Computed values

LaB2C2 (P4/mbm) by PBEsol => volume per atom 11 Å^3/atom [expt.: volume = 11.55 Å³/atom (diffraction)]
ε-iron monosilicide (P2_13) by MACE-MPA-0 (machine-learned potential) => volume per atom 11 Å^3/atom
zinc blende tin monocarbide by PBE => volume per atom 16 Å^3/atom
vanadium molybdenum oxide (V2MoO8) (P2) by r2SCAN => volume per atom 13 Å^3/atom [expt.: V2MoO8 (Cmm2): volume = 13.18 Å³/atom (diffraction)]
titanium tantalum silicide (TiTaSi4) (P2_1/m) by LDA => volume per atom 14 Å^3/atom
In2GaSb2As (Imm2) by PET-OMAD-S (machine-learned potential) => volume per atom 30 Å^3/atom
B1 zirconium(IV) carbide by PET-OMAD-S (machine-learned potential) => volume per atom 13 Å^3/atom [expt.: volume = 12.98 Å³/atom (298 K, diffraction)]
rock salt lanthanum monosulphide by PBE => volume per atom 25 Å^3/atom [expt.: volume = 24.24 Å³/atom (diffraction)]
Ca6Ge2SO (Fm-3m) by SevenNet-0 (machine-learned potential) => volume per atom 25 Å^3/atom
magnesium aluminum indium sulfide (Mg2Al3InS8) (R-3m) by PBE => volume per atom 20 Å^3/atom
BaSrH3NO6 (P-6) by PBE => volume per atom 13 Å^3/atom
HfSnS2Se2 (Pm) by PBE+D3(BJ) => volume per atom 24 Å^3/atom
Rh-Pd compound RhPd (P-6m2) by PBE => volume per atom 15 Å^3/atom
WMo2AlN4 (Cm) by PBE => volume per atom 13 Å^3/atom
HfTiSi2 (Pmc21) by PBEsol => volume per atom 16 Å^3/atom
2H-SnS2 (P-3m1) by rev-vdW-DF2 => volume per atom 23 Å^3/atom
ordered Sn0.2Si0.8C (Cm) by PBE => volume per atom 12 Å^3/atom
Nb2VCN2 (I4/mmm) by PBE+rVV10L => volume per atom 10 Å^3/atom
NbSbF (R3m) by PBE => volume per atom 21 Å^3/atom
InGaO3 (R-3) by PBEsol => volume per atom 11 Å^3/atom [expt.: InGaO3 (P63/mmc): volume = 11.42 Å³/atom (diffraction)]
In4Br3Cl (Cm) by r2SCAN => volume per atom 32 Å^3/atom
CdGa4As4S (R3m) by PET-OMat-S (machine-learned potential) => volume per atom 24 Å^3/atom
Ta2NbAsO10 (Amm2) by MACE-MPA-0 (machine-learned potential) => volume per atom 17 Å^3/atom
ordered Sn0.25Ge0.75I2 (R-3m) by rVV10 => volume per atom 38 Å^3/atom